Calculations on LuGe2NbO8 (I-4) with DFT-HSE06 yield a mean atomic volume of 10.4 Å³/atom.
With DFT-r2SCAN, we obtain for Pd4ZnCuAl2 (Cmmm) a computed band gap E_g of 0.00 eV.
With HISS, we obtain for Cs2SI4 (I4/mmm) (remark: without LO-TO splitting) a highest phonon wavenumber at q = 0 (without LO–TO splitting) of 162 1/cm.
With M11, we obtain for ZrRuIrAl (F-43m) a computed band gap E_g of 4.52 eV.
Calculations on La2Se3 (R-3c) with optB88-vdW yield a mean atomic volume of 33.9 Å³/atom.
With MS2, we obtain for ordered Mg0.5Zn0.5Se (Pmma) a conduction-band effective mass of 0.15 mₑ.
With DFT-HSE06, we obtain for pyrite-type SnO2 (Pa-3) a lowest optical-branch frequency at the BZ center (negative for an imaginary mode) of 115.9 1/cm.
With WC, we obtain for LaCoNiB2 (I-4m2) a formation enthalpy of -0.46 eV atom⁻¹.
Calculations on Sc2Ti3N4 (P-3m1) with PET-OMAD-S (machine-learned potential) (remark: doubtful: the cell is unstable against strain in DFT) yield a bulk modulus B of 196 GPa.
Calculations on Sr3Bi2O8 (R-3m) with r2SCAN+D3(BJ)-ATM yield a directional harmonic mean hole mass ⟨1/m_h*⟩⁻¹ of 0.925 mₑ.
Calculations on ordered Mg0.2Hg0.8Se (R3m) (with the lattice vectors of MgCd4Se5) with B3LYP+SOC yield a computed smallest direct gap of 0.267 eV.
Calculations on RbKNaSb (F-43m) with DFT-PBEsol (remark: doubtful) yield a static k value of 17.2.
With r2SCAN+D3(BJ), we obtain for HfZrS2Se2 (Cm) a mean atomic volume of 23.9 Å³/atom.
With DFT-PBEsol, we obtain for CaAl2O4 (monocalcium aluminate) (P21/m) ([100] axis strained uniaxially by -2.4%) an E_strained − E_unstrained of 7.494 meV/atom and a uniaxial stress (tension positive) of -9.841 GPa.
With HSE03, we obtain for Ta4W (R-3m) (remark: without LO-TO splitting) a highest phonon wavenumber at q = 0 (without LO–TO splitting) of 175 1/cm.
With PET-MAD-S 1.6+D3(BJ) (machine-learned potential), we obtain for ZnHg4SSeTe3 (Cm) a Voigt–Reuss–Hill shear modulus of 15.05 GPa, a Young's modulus E in the Hill approximation of 40.68 GPa, a ν_H of 0.352, a longitudinal acoustic velocity (polycrystalline average) of 2.955 km/s, a polycrystalline transverse sound velocity of 1.414 km/s and a Debye temperature from elastic constants of 152.3 K.
Calculations on Sr2CuO3 (distrontium cuprate) (Immm) with DFT-PBEsol yield a Debye temperature from elastic constants of 448.5 K. Measurements on it find a Debye temperature of 470.8 K (calorimetric, relaxation calorimetry).
With HSE06+D3(BJ), we obtain for ThOHI (R-3m) a bulk modulus B of 54 GPa.
With DFT-PBEsol, we obtain for Al3Cu2Ni (Imma) a formation enthalpy of -0.29 eV atom⁻¹.
Calculations on KNaSb2O4 (C2) with DFT-r2SCAN yield a conduction-band effective mass of 0.74 mₑ.
Calculations on Li2O (lithium oxide) (Fm-3m) ([001] axis strained uniaxially by +3%) with r2SCAN+D4 (remark: without LO-TO splitting) yield a highest phonon wavenumber at q = 0 (without LO–TO splitting) of 552 1/cm. As measured, unstrained Li2O (antifluorite, Fm-3m) has a highest zone-centre phonon of 520 cm⁻¹ (powder, Raman spectroscopy).
With DFT-r2SCAN, we obtain for WC-type ZrSe (P-6m2) (remark: without LO-TO splitting) a highest phonon wavenumber at q = 0 (without LO–TO splitting) of 235 1/cm.
With DFT-HSE06, we obtain for Cu2B2Te3S (C2) a formation enthalpy of -0.05 eV atom⁻¹.
With DFT-HSE06, we obtain for Pb3Cd2S3Te2 (R3m) a formation enthalpy of -0.50 eV atom⁻¹.